Computed values

| Compound | Symmetry | Case | Theory | Remark | Result | expt. |
|---|---|---|---|---|---|---|
| MnFe3 | P4/mmm | - | GGA-PBEsol | - | lattice parameter a 2.766 Å; length of lattice vector c 5.619 Å; D<sub>calc</sub> 8.593 g/cm^3; average nearest-neighbor distance 2.406 Å | - |
| BaK2S2 | P-3m1 | +0.5% uniaxial strain along [11-20] | GGA-PBEsol | - | lattice parameter a 4.808 Å; length of lattice vector c 7.900 Å; D<sub>calc</sub> 2.928 g/cm^3; average nearest-neighbor distance 3.074 Å; shortest center-to-vertex distance in the S coordination polyhedron 3.032 Å; largest S–ligand distance in the first coordination shell 3.309 Å | - |
| trigonal HfTi<sub>2</sub>CN<sub>2</sub> | P3m1 | - | GGA-PBE | - | lattice parameter a 3.109 Å; length of lattice vector c 15.13 Å; D<sub>calc</sub> 8.238 g/cm^3; average nearest-neighbor distance 2.175 Å; shortest center-to-vertex distance in the Ti coordination polyhedron 2.145 Å; largest Ti–ligand distance in the first coordination shell 2.219 Å | - |
| MgZnCu | Imma | - | DFT-LDA | - | lattice parameter a 4.910 Å; lattice constant b 4.958 Å; length of lattice vector c 6.913 Å; D<sub>calc</sub> 6.047 g/cm^3; average nearest-neighbor distance 2.588 Å; shortest center-to-vertex distance in the Mg coordination polyhedron 2.854 Å | - |
| monoclinic MnSr<sub>2</sub>OF<sub>6</sub> | Cc | - | PBE+U | - | lattice parameter a 11.03 Å; lattice constant b 8.916 Å; length of lattice vector c 6.848 Å; conventional-cell β 125.9 ° | - |
| 2H-GaP | - | (0001)-plane biaxial strain: +0.75% | r²SCAN | - | lattice parameter a 3.871 Å; length of lattice vector c 6.321 Å; D<sub>calc</sub> 4.077 g/cm^3; average nearest-neighbor distance 2.370 Å; shortest center-to-vertex distance in the Ga coordination polyhedron 2.370 Å; largest Ga–ligand distance in the first coordination shell 2.371 Å | GaP (P63mc): a = 3.839, c = 6.34 Å (nanostructure, powder X-ray diffraction); unstrained GaP (cubic -43m, F-43m): density = 4.13 g/cm³ |
| tetragonal NbVLiO<sub>4</sub> | P4<sub>3</sub>22 | - | PBE+U | - | lattice parameter a 6.153 Å; length of lattice vector c 8.735 Å | - |
| cubic K<sub>2</sub>SiF<sub>6</sub> | Fm-3m | +3% axial strain in the [111] direction | GGA-PBEsol | - | lattice parameter a 8.130 Å; D<sub>calc</sub> 2.725 g/cm^3; average nearest-neighbor distance 1.961 Å; shortest center-to-vertex distance in the K coordination polyhedron 2.860 Å; largest K–ligand distance in the first coordination shell 2.940 Å; ⟨ε<sub>⊥</sub>⟩ -0.750 % | unstrained K2SiF6 (K2PtCl6 type, Fm-3m): a = 8.17 Å; unstrained K2SiF6 (hieratite, Fm-3m): density = 2.719 g/cm³ (from unit cell, X-ray) |
| monoclinic Ti<sub>2</sub>WNbO<sub>8</sub> | P2/m | (010)-plane biaxial strain: +1% | GGA-PBEsol | - | lattice parameter a 4.799 Å; lattice constant b 2.866 Å; length of lattice vector c 9.604 Å; D<sub>calc</sub> 6.294 g/cm^3; average nearest-neighbor distance 1.978 Å; shortest center-to-vertex distance in the O coordination polyhedron 1.949 Å | - |
| PtCoGeSi | Pm | -1.5% biaxial strain in the (100) plane | GGA-PBEsol | - | lattice parameter a 5.404 Å; lattice constant b 3.378 Å; length of lattice vector c 5.920 Å; D<sub>calc</sub> 10.90 g/cm^3; average nearest-neighbor distance 2.320 Å; shortest center-to-vertex distance in the Si coordination polyhedron 2.267 Å | - |
| ScGaN2 | P4/mmm | - | GGA-PBE | - | lattice parameter a 3.118 Å; length of lattice vector c 4.444 Å; D<sub>calc</sub> 5.486 g/cm^3; average nearest-neighbor distance 2.204 Å; shortest center-to-vertex distance in the Ga coordination polyhedron 2.204 Å; largest Ga–ligand distance in the first coordination shell 2.222 Å | - |
| ReSeTe | P-6m2 | - | PBE+D3(BJ) | - | lattice parameter a 3.402 Å; length of lattice vector c 12.95 Å; D<sub>calc</sub> 10.05 g/cm^3; average nearest-neighbor distance 2.613 Å | - |
| orthorhombic SnCoH<sub>3</sub> | Cmcm | +3% axial strain in the [001] direction | PBE+D3(BJ) | - | lattice parameter a 3.208 Å; lattice constant b 13.16 Å; length of lattice vector c 4.825 Å; D<sub>calc</sub> 5.889 g/cm^3; average nearest-neighbor distance 1.483 Å; shortest center-to-vertex distance in the H coordination polyhedron 0.917 Å | - |
| trigonal TiLuSO<sub>6</sub> | P312 | - | GGA-PBE | - | lattice parameter a 4.949 Å; length of lattice vector c 4.685 Å; D<sub>calc</sub> 5.863 g/cm^3; average nearest-neighbor distance 1.849 Å | - |
| trigonal ordered W<sub>0.5</sub>Mo<sub>0.5</sub>N | P-3m1 | (0001)-plane biaxial strain: +3.6% | GGA-PBEsol | - | lattice parameter a 2.929 Å; length of lattice vector c 5.572 Å; D<sub>calc</sub> 12.35 g/cm^3; average nearest-neighbor distance 2.188 Å; shortest center-to-vertex distance in the W coordination polyhedron 2.184 Å; largest W–ligand distance in the first coordination shell 2.184 Å | - |
| Na6TiCr2F18 | P321 | - | PBE+U | - | lattice parameter a 9.316 Å; length of lattice vector c 5.174 Å | - |
| rhombohedral HfFe<sub>2</sub>SrO<sub>6</sub> | R32 | - | r²SCAN | - | lattice parameter a 5.485 Å; length of lattice vector c 13.25 Å; D<sub>calc</sub> 6.836 g/cm^3; average nearest-neighbor distance 2.009 Å | - |
| rhombohedral Mn<sub>2</sub>PBr | R3m | - | GGA-PBE | not the ground state | lattice parameter a 4.042 Å; length of lattice vector c 21.70 Å; D<sub>calc</sub> 3.583 g/cm^3; average nearest-neighbor distance 2.432 Å; shortest center-to-vertex distance in the P coordination polyhedron 2.350 Å; largest P–ligand distance in the first coordination shell 2.365 Å | - |
| orthorhombic ordered Ta<sub>0.5</sub>Nb<sub>0.5</sub>N | Pmm2 | - | GGA-PBE | - | lattice parameter a 2.891 Å; lattice constant b 2.957 Å; length of lattice vector c 5.119 Å; D<sub>calc</sub> 11.45 g/cm^3; average nearest-neighbor distance 2.228 Å | - |
| orthorhombic MnCd<sub>2</sub>SeTe<sub>2</sub> | Imm2 | (001)-plane biaxial strain: -3% | GGA-PBEsol | - | lattice parameter a 4.322 Å; lattice constant b 4.333 Å; length of lattice vector c 19.32 Å; D<sub>calc</sub> 5.636 g/cm^3; average nearest-neighbor distance 2.655 Å; shortest center-to-vertex distance in the Mn coordination polyhedron 2.516 Å | - |
| tetragonal RuZrSr<sub>2</sub>O<sub>6</sub> | I4/m | at 4.5 gigapascals | GGA-PBEsol | - | lattice parameter a 5.584 Å; length of lattice vector c 8.025 Å; D<sub>calc</sub> 6.152 g/cm^3; average nearest-neighbor distance 2.093 Å; shortest center-to-vertex distance in the Zr coordination polyhedron 2.051 Å; largest Zr–ligand distance in the first coordination shell 2.051 Å | - |
| HgSiSb2 | R3m | - | GGA-PBE | - | lattice parameter a 4.508 Å; length of lattice vector c 21.98 Å; D<sub>calc</sub> 6.079 g/cm^3; average nearest-neighbor distance 2.673 Å; shortest center-to-vertex distance in the Sb coordination polyhedron 2.579 Å; largest Sb–ligand distance in the first coordination shell 2.876 Å | - |
| CaZnO2 | P3m1 | -3% biaxial strain in the (11-20) plane | DFT-LDA | - | lattice parameter a 3.422 Å; length of lattice vector c 5.214 Å; D<sub>calc</sub> 4.172 g/cm^3; average nearest-neighbor distance 1.989 Å; shortest center-to-vertex distance in the Zn coordination polyhedron 1.909 Å; largest Zn–ligand distance in the first coordination shell 2.071 Å | - |
| In4As3P | P-43m | - | GGA-PBE | - | lattice parameter a 6.133 Å; D<sub>calc</sub> 5.147 g/cm^3; average nearest-neighbor distance 2.633 Å | - |